According to HSE06, UNi2P2 (P4/nmm) (remark: doubtful) has a volume of 14.3 Å³ per atom.
At the PBEsol level, SrFeN2 (Cmce) (+0.75% biaxial strain in the (100) plane) shows a density of states within about 0.4 eV of the Fermi level of 0.627 states/eV per atom, an energy relative to the unstrained cell of 0.880 meV/atom and a mean in-plane stress, positive in tension of 1.600 GPa.
At the r²SCAN+rVV10 level, Ni3AuSe (Pm-3m) shows a volume of 15.6 Å³ per atom.
At the PBEsol+DMFT level, WCoCu (I4mm) (on the lattice of WRuCu) shows a calculated band gap of 0.00 eV.
According to HSE06, CaLa2Ag6 (P6/mmm) has a density of states within about 0.2 eV of the Fermi level of 0.629 states/eV per atom.
At the rev-vdW-DF2 level, NbFe2Ni5 (I4/mmm) (remark: doubtful: it includes the strain energy of another functional's geometry) shows a formation energy of -0.05 eV per atom.
According to HSE06, Lu3Sc3Al2N (Fmm2) has a calculated band gap of 0.00 eV.
According to SCAN, SiC (Cm) has a calculated band gap of 0.00 eV. Experiment gives SiC (4H polytype, P63mc) a band gap of 3.26 eV.
According to r2SCAN, ZrCo5 (F-43m) has an elastic constant C44 of 92.11 GPa, a largest spin moment on one atom of 1.886 μB, a Poisson's ratio (Hill average) of 0.344, a longitudinal speed of sound in a polycrystal of 5.529 km/s, a transverse speed of sound in a polycrystal of 2.693 km/s and an elastic Debye temperature of 386.7 K.
According to HSE06, Cs2U2O7 (C2/m) ((001)-plane biaxial strain: +1.5%) has a calculated band gap of 3.54 eV.
According to r2SCAN, ordered In0.5Ga0.5Se0.25Te0.75 (R3m) ((0001)-plane biaxial strain: -2.4%) has a volume of 26.1 Å³ per atom.
At the r2SCAN level, Pb3Cd2Se5 (R-3m) shows a mean electron effective mass of 0.19 electron masses.